First-principles data

MS2 run on CrB-type PtHf finished: V/N = 18.2 Å³ per atom [experiment: PtHf (Pm-3m): volume 16.85 Å³/atom (diffraction)]
optB86b-vdW run on GaYBa2Te5 (space group Cmc21) finished: V/N = 35.0 Å³ per atom [experiment: volume 34.73 Å³/atom (153 K, diffraction)]
r2SCANh run on CsCl-type CdTm finished: V/N = 24.7 Å³ per atom [experiment: volume 24.21 Å³/atom (diffraction)]
rVV10 run on Cu2PbO2 (space group C2/c) finished: V/N = 15.8 Å³ per atom [experiment: volume 15.08 Å³/atom (diffraction)]
r2SCAN0 run on CdI2-type cobalt(II) iodide finished: V/N = 33.4 Å³ per atom
MACE-MPA-0 (a learned potential that was trained on PBE), at its own relaxed structure and not DFT's run on cubic Laves phase Al2Lu finished: V/N = 19.4 Å³ per atom
PET-OMat (a learned potential that was trained on PBE), at its own relaxed structure and not DFT's run on B2 PdLu finished: V/N = 20.3 Å³ per atom [experiment: volume 19.91 Å³/atom (diffraction)]
revPBE+D3 run on tetragonal KN3 (space group I4/mcm) finished: V/N = 17.0 Å³ per atom [experiment: volume 16.62 Å³/atom (diffraction)]
DFT-PBEsol run on InCsCl3 (space group I4/m) finished: V/N = 31.1 Å³ per atom
PBE+D3 run on YVO4 (space group I41/amd) finished: V/N = 13.3 Å³ per atom [experiment: volume 13.28 Å³/atom (diffraction)]
rVV10 run on BaPdI4O12 (space group P1) finished: V/N = 16.7 Å³ per atom [experiment: volume 16.60 Å³/atom (293 K, diffraction)]
r2SCAN+D3 run on AlNdGe (space group I41md) finished: V/N = 21.9 Å³ per atom
revPBE run on orthorhombic gadolinium scandate finished: V/N = 13.0 Å³ per atom [experiment: volume 12.47 Å³/atom (diffraction)]
r2SCAN0 run on In2Zn2S5 (space group R3m) finished: V/N = 21.9 Å³ per atom [experiment: volume 22.00 Å³/atom (diffraction)]
rVV10 run on Sn2Ir (space group Fm-3m) finished: V/N = 22.9 Å³ per atom [experiment: volume 21.22 Å³/atom (diffraction)]
r2SCANh run on barium tetratitanate (space group Pmmn) finished: V/N = 12.4 Å³ per atom
r2SCAN+D3 run on orthoferrite TmFeO3 finished: V/N = 10.8 Å³ per atom [experiment: volume 11.10 Å³/atom (diffraction)]
DFT-r2SCAN run on Ag2GeS3 (space group Cmc21) finished: V/N = 22.4 Å³ per atom [experiment: volume 22.06 Å³/atom (diffraction)]
DFT-r2SCAN run on 1T-hafnium ditelluride finished: V/N = 32.5 Å³ per atom
BLYP run on cesium bismuth telluride (space group C2/m) (remark: it relaxed far from the starting structure) finished: V/N = 43.4 Å³ per atom [experiment: volume 36.49 Å³/atom (293 K, diffraction)]
r2SCAN+U run on rock-salt CoO (space group Fm-3m) finished: V/N = 9.7 Å³ per atom [experiment: volume 9.65 Å³/atom (diffraction)]
DFT-r2SCAN run on rock-salt barium oxide (space group Fm-3m) finished: V/N = 21.3 Å³ per atom
DFT-r2SCAN run on chalcopyrite cadmium germanium arsenide finished: V/N = 25.3 Å³ per atom
r2SCAN+D4 run on Pb4FeSb6S14 (space group P21/c) finished: V/N = 24.4 Å³ per atom [experiment: volume 23.81 Å³/atom (diffraction)]
RPBE run on beta-iron monoboride (space group Pnma) finished: V/N = 8.1 Å³ per atom [experiment: volume 8.23 Å³/atom (300 K, diffraction)]
HSE06+D3 run on Cs2CO3 (space group P21/c) finished: V/N = 20.4 Å³ per atom [experiment: volume 21.21 Å³/atom (diffraction)]
DFT-HSE06 run on orthorhombic germanium disulfide (remark: it relaxed far from the starting structure) finished: V/N = 28.9 Å³ per atom [experiment: volume 24.82 Å³/atom (diffraction)]
r2SCAN+rVV10 run on CaMn2O4 (space group Pbcm) finished: V/N = 10.7 Å³ per atom [experiment: volume 10.82 Å³/atom (20 K, diffraction)]
OFR2 run on uranium disilicide (space group I41/amd) finished: V/N = 18.1 Å³ per atom [experiment: volume 18.14 Å³/atom (diffraction)]
r2SCANh run on Bi2Ca (space group Cmcm) finished: V/N = 31.1 Å³ per atom [experiment: volume 30.82 Å³/atom (diffraction)]
revPBE+D3 run on Al2Mg3Si3O12 (space group Ia-3d) finished: V/N = 9.4 Å³ per atom [experiment: volume 9.40 Å³/atom (diffraction)]
PBE0 run on niobium triselenide (space group P21/m) finished: V/N = 23.0 Å³ per atom [experiment: volume 21.39 Å³/atom (diffraction)]